Simulation summary

DFT-r2SCAN predicts that the (11-20) rhombohedral Tl3Au5S4 surface in R-3m, rhombohedral (remark: perhaps lowered by a distortion) has a surface formation energy of 0.2 J/m2.

DFT-r2SCAN gives PmMgGe in I4/mmm a formation enthalpy of -0.8 eV per atom.

DFT-HSE06 gives triclinic PbBi4Mg2Ti3O15 in P1, triclinic a calculated minimum vertical gap between the valence and conduction bands of 3.94 eV, a calculated SOC-corrected band gap of 3.14 eV, a calculated density of 7.14 g/cc and a decomposition energy (negative if stable) of 18 meV/atom.

DFT-PBEsol predicts that tetragonal NbMo3N2 in P4mm, tetragonal has a bulk modulus B0 of 319 GPa.

DFT-r2SCAN predicts that LiCu in R-3m has a magnetization M of 0.0 Bohr magnetons per atom.

DFT-HSE06 gives trigonal Tl2ZnO2 in P3m1, trigonal a calculated minimum vertical gap between the valence and conduction bands of 1.61 eV.

DFT-HSE06 predicts that karrooite (MgTi2O5) in Cmcm, orthorhombic has a calculated minimum vertical gap between the valence and conduction bands of 4.54 eV. When it is measured, the band gap is 3.6 eV (298 K).

r2SCAN+U predicts that maricite NaNiPO4 in Pnma, orthorhombic has a cell volume per atom of 10 A^3/atom.

DFT-r2SCAN predicts that monoclinic CeHf7O16 in P2, monoclinic (temperature: 300) has a lattice thermal conductivity κL in the c direction at 300 K from the phonon BTE with the r2SCAN functional of 6.96 W/mK.

PBE0 predicts that tetragonal CsErO2 in I-42d, tetragonal (remark: 4f levels left out) has a calculated band gap of 5.2 eV.

AMSET without the carriers' screening of phonons (r2SCAN's bands fitted to HSE06's, with spin-orbit coupling) gives skutterudite Ge3Ir2Se3 a relative contribution of polar optical phonons to electron scattering in the pure crystal at 300 K of 92 %, a best-to-worst-axis S²σ ratio at 300 K from AMSET, at the electron concentration that maximizes the best-axis S²σ of 2.2, an AMSET-calculated best-axis power factor (PF) at 300 K, maximized over electron concentration of 28.4 μW/(cm K²), an electrical conductivity σ calculated with AMSET for 10¹⁹ cm⁻³ electron doping at 300 K of 49 S/cm and an electron mobility at n = 10¹⁹ cm⁻³ and 300 K (AMSET) of 31 cm²/Vs.

r2SCANh gives Li5Sc4TiIr4InSn5 in I-4 a calculated band gap of 1.3 eV.

DFT-r2SCAN predicts that wollastonite (CaSiO3) in P-1, triclinic has a formation enthalpy of -3.3 eV per atom. In the lab, it shows a formation enthalpy of -1635 kJ/mol (triclinic).

DFT-PBEsol gives tetragonal YInSn2 in P4/mmm, tetragonal a bulk modulus B0 of 65 GPa.

DFT-r2SCAN gives tetragonal KNaBa2Mg2Ga2Se8 in P-4, tetragonal a magnetization M of 0.0 Bohr magnetons per atom.

DFT-r2SCAN gives orthorhombic Ga2GeO5 in Pbcm, orthorhombic a calculated density of 4.90 g/cc, a decomposition energy (negative if stable) of 31 meV/atom and a cohesive energy Ec of 4.93 eV per atom. In the lab, Ga2GeO5 (Pnnm) shows a density of 4.98 g/cm³.

DFT-r2SCAN predicts that rock-salt ThN in Fm-3m has a cell volume per atom of 17 A^3/atom. As measured, it has a volume of 17.01 Å³/atom (diffraction).

DFT-r2SCAN predicts that cubic ScMg4Hf3Ir8 in Pm-3m, cubic has a phonon-limited resistivity at 300 K along the most conductive direction (r2SCAN) of 5.46 uOhm cm, a ratio of the largest to the smallest principal resistivity calculated with r2SCAN of 1.00, a phonon-limited resistivity at 77 K from the Ziman formula (r2SCAN) of 0.90 uOhm cm, a temperature coefficient of the phonon-limited resistivity at 300 K in r2SCAN of 0.363 % per K, an electron mean free time in the Drude model at 300 K of 39.6 fs and a r2SCAN plasma frequency of 4.76 eV.

r2SCAN+rVV10 gives cubic Ba2HgTeO6 in Fm-3m, cubic a shear modulus of elasticity of 39.7 GPa and a Young modulus of 108 GPa.

r2SCAN+rVV10 gives rhombohedral Li2AlB2 in R-3m, rhombohedral a magnetization M of 0.0 Bohr magnetons per atom.

DFT-r2SCAN predicts that trigonal Hf4TeS in P-3m1, trigonal has a cell volume per atom of 21 A^3/atom.

Boltzmann equation in PET-MAD, on a structure that the potential relaxed and DFT didn't predicts that beta-PbTeO3 (temperature: 300) has an average κL at 300 K (MLIP, BTE) of 0.65 W/mK, a phonon thermal conductivity in the direction of highest conductivity at 300 K from Boltzmann transport calculations with an ML potential of 0.66 W/mK, a lowest directional lattice thermal conductivity at 300 K from the Boltzmann transport equation with a machine-learning interatomic potential of 0.65 W/mK, a κph anisotropy ratio (max/min, 300 K, MLFF + BTE) of 1.01, an average lattice thermal conductivity without isotope scattering at 300 K from the Boltzmann transport equation with a machine-learned interatomic potential of 0.65 W/mK and an average fractional linewidth Γ/ω at T = 300 K from the phonon BTE with an ML potential of 7.89 %.

DFT-r2SCAN predicts that Al2Zr5N8 in P-3m1 has a shear modulus of elasticity of 106 GPa and a Young modulus of 275 GPa.

DFT-r2SCAN predicts that monoclinic ScAl3O6 in Cm, monoclinic has a shear modulus of elasticity of 93 GPa and a Young modulus of 238 GPa.